DFT results

With r²SCAN+U, we obtain for CrHfO₆Ta (P4₂nm, no. 102) a computed Eg of 2.72 eV.

With hybrid DFT (HSE06), we obtain for CaCuN (Cmcm) a computed Eg of 1.36 eV.

In the lab, W0.75Mo0.25S2 (alloy, P63/mmc) shows a band gap of 2.27 eV (1 layer, 300 K, scanning tunnelling spectroscopy). Calculations on ordered W₀.₇₅Mo₀.₂₅S₂ (P-6m2, no. 187) with hybrid DFT (HSE06) yield a computed Eg of 1.31 eV.

With hybrid DFT (HSE06), we obtain for BBa₄Mn₃O₁₀ (Amm2, no. 38) a computed Eg of 2.47 eV.

With hybrid DFT (HSE06), we obtain for ordered K₀.₅Na₀.₅CdBr₃ (R3, no. 146) a computed Eg of 3.04 eV.

With r²SCAN+rVV10, we obtain for LiPSe₄Zn (I-4, no. 82) a computed Eg of 1.96 eV.

Calculations on HfPdRhZr (F-43m, no. 216) with DFT (r2SCAN) yield a computed Eg of 0.00 eV.

With hybrid DFT (HSE06), we obtain for C₁₇H₁₇O₅P (P2₁, no. 4) a computed Eg of 2.85 eV.

Calculations on Cl₁₀O₇Si₆ (P2₁/m, no. 11) with hybrid DFT (HSE06) yield a computed Eg of 7.07 eV.

With hybrid DFT (HSE06), we obtain for Se₂V (P6₃/mmc, no. 194) a computed Eg of 0.00 eV.

With DFT (r2SCAN), we obtain for B₂MnV₂ (Immm, no. 71) a computed Eg of 0.00 eV.

Calculations on CaCrCuTe₃ (P2₁/m, no. 11) with r²SCAN+rVV10 yield a computed Eg of 0.09 eV.